According to LAK on r²SCAN geometries, a Ga atom (bonded to 4 O; 2.71 Å from the defect) at interstitial H (charge -1; as H on metal; nearest metals In at 1.8 Å, In at 2.0 Å, Ga at 2.7 Å, Zn at 2.7 Å and Zn at 3.0 Å) in InGaZnO4 in the amorphous phase (remark: such values missed their lab check; a learned potential made the glass; usually not the lowest form at this charge; includes a lasting rearrangement of the glass; the sign means little, as η is near 1) has a ⁷¹Ga QCC (C_Q) of 14.5 MHz.
According to RPBE//rev-vdW-DF2, SiF2(ads) on NiSi2(111) with Si termination (remark: the same calculation in rev-vdW-DF2 missed its lab check) has an adsorption energy E_ads (negative = bound) of -1.08 eV and a formation energy taking HF(g), SiH4(g) and H2(g) as reference states of -1.97 eV.
At the r²SCAN + Landauer transport level, the rock-salt TiC(001) / hcp Ru(0001) junction (listed from the bottom up, matched at 10:15 surface cells, strained by up to 1.3%, each crystal's close-packed rows turned from the last one's by 4°) (remark: this method missed its lab check on sharp joins of pure metals; an idealized interface) shows a specific resistance of 5.68 fΩ m², a mean probability of reflection for electrons arriving from the underlying TiC of 56.4 %, a ⟨R⟩ for electrons impinging from the top Ru lead of 92.3 % and a conductance per area from the Landauer formula of 0.1308 ×10¹⁵ S/m².
At the r2SCAN level, a (100)-oriented surface of copper (Fm-3m, no. 225) (16.1 Å slab model cleaved across an interlayer gap of 1.79 Å, relaxed with (1×1) periodicity, Cu atom nearest the vacuum) shows a vertical shift from the bulk lattice site (positive towards the vacuum) of -0.04 Å, a lateral atomic relaxation from the bulk-truncated position of 0.00 Å, a QTAIM atomic charge of -0.02 e and a nearest-neighbour Cu-Cu distance of 2.488 Å.
At the r²SCAN+rVV10 level, La-doped wurtzite GaN with La on 16.7% of cation sites ((0001) film, in-plane biaxial strain +1%, a single quasi-random Ga40La8N48 configuration) shows a mean Born effective charge of Ga, ⊥ c of 2.71 e, a mean transverse (Born) effective charge Z*T of Ga for displacement and polarization along c of 2.78 e, a mean Born effective charge of La, ⊥ c of 3.85 e, a mean transverse (Born) effective charge Z*T of La for displacement and polarization along c of 4.08 e, a mean Born effective charge of N, ⊥ c of -2.90 e and a mean transverse (Born) effective charge Z*T of N for displacement and polarization along c of -3.00 e.
At the r²SCAN+rVV10 level, the band of the O-H stretch of OH bonded to Ge (4 modes per cell) at the reacting site before the step O-H* + SiMe3(NMe2) → O-SiMe3* + HNMe2 on Ge(100)-(2×1) with coadsorbed OH and H (one pair per dimer, all OH along one edge of the dimer row) (cell area 1.3 nm²) shows a harmonic vibrational frequency of the band's lowest mode of 3754 cm⁻¹ and a max. harmonic freq. in the band of 3763 cm⁻¹.
At the HSE06 level, migration of the Cr interstitial in monoclinic zirconia (P2_1/c, no. 14) (path: the lowest for long-range travel along one line, charge +3) (remark: not checked against measurements) shows a migration energy barrier of 2.32 eV.
At the r²SCAN+rVV10 level, the reaction O-H* + Ru(tmm)(CO)3 → O-Ru(CO)3(tmm·H)* (Ru(tmm)(CO)3 = tricarbonyl(trimethylenemethane)ruthenium) at a full inhibitor layer of 3-hexyne (bound by hexyne + H* → C6H11*; 2.7 per nm²), less one molecule per cell, on OH-terminated a-MoO3 (4.1 OH/nm²) as a model for molybdenum native oxide (1.46 nm² supercell) (remark: a surface atom is drawn up, over an unknown barrier; an unconfirmed saddle; one patch of a glass that a learned potential made) shows a QTAIM charge of the reacting O atom at the transition state of -1.00 e, a QTAIM charge of the reacting H atom at the transition state of 0.30 e, a QTAIM charge of the reacting Ru atom at the transition state of 0.95 e and a QTAIM charge of the reacting C atom at the transition state of -0.24 e.
Experiment gives Ti2SnC (P63/mmc) a = 3.164, c = 13.69 Å (211 MAX phase, hexagonal, powder, 300 K, synchrotron XRD). According to r2SCAN, Ti2SnC MAX phase (P63/mmc) has a lattice constant a of 3.165 Å and a lattice parameter c of 13.729 Å.
According to ωB97M-V//ωB97X-D3(BJ), the gas-phase dissociative ionization e⁻ + Ta(vinyl)Cl4 → Ta(vinyl)Cl3⁺ + Cl + 2 e⁻ (remark: not checked against measurements) has a minimum energy thermochemically required for the reaction at 0 K of 10.56 eV.
At the scalar-relativistic LDA level, an isolated pair of neutral Br and Tl atoms (lowest electronic state found, spin-unrestricted) (remark: unlike r2SCAN's) shows a twice the total spin projection (2S_z) at 0.45 Å of 2, a twice the total spin projection (2S_z) at 0.5 Å of 2, a twice the total spin projection (2S_z) at 0.6 Å of 0.00 and a twice the total spin projection (2S_z) at 0.7 Å of 0.00.
At the r²SCAN on r²SCAN+rVV10 geometries level, a surface Si atom (bonded to 3 N, and to Cl of the adsorbate; 0.3 Å below the adsorbate-free surface's top heavy atom) beside intact adsorbed AlMe2Cl on clean β-Si3N4(0001) slab (surface coverage 0.67 nm⁻²) (remark: the surface is metastable, as it has a lower form; at best metastable, as a reacted form is lower) shows a ground-state QTAIM charge of Si of 3.02 e and a Q_Bader of Si (final state, incl. core-hole charge) of 2.81 e.
At the r²SCAN+rVV10 level, the reaction H(g) → H(surface) on 4H-SiC(0001), with one H on each top Si atom, after adsorbing 8.1 H per nm² (0.98 nm² cell) (remark: this method missed its lab check on metals; a rebuilt layer, which a real surface needn't reach; on the hexagonally stacked one of this polytype's two terraces) shows a mean reaction energy between zero coverage and this coverage of -2.18 eV.
At the LDA level, Pca2₁ Hf0.5Zr0.5O2 with 6.25% La on cation sites, compensated by vacancies on 1.56% of O sites ((111) epitaxial film, 0% biaxial strain, alloy modeled by one Hf15Zr15La2O63 SQS, polarization reversal of 32 formula units along the lowest path found without constraints) (remark: not checked against measurements) shows an energy barrier for polarization reversal of 40.4 meV per formula unit.
According to HSE06, calcium- and zirconium-codoped wurtzite GaN, with 4.17% and 4.17% of cation sites occupied, respectively (fully relaxed, single Ga44Ca2Zr2N48 SQS, single domain) (remark: not checked against measurements) has a piezoelectric tensor component e33 of 0.99 C/m², a piezoelectric tensor component e31 of -0.44 C/m², a piezoelectric tensor component e15 of -0.29 C/m² and an effective thin-film piezoelectric coefficient e31,f of -0.74 C/m².
According to r²SCAN+rVV10, the reaction Zr* + 4 F* + SiCl4(g) → ZrF3Cl(g) + SiFCl3(g) at the added Zr atom (originally bonded to 6 F) on β-ZrF4(100) with one added ZrF4 unit (1.54 nm² cell) (remark: this method missed its lab check on which materials etch) has a ΔE_overall per atom removed of 1.69 eV.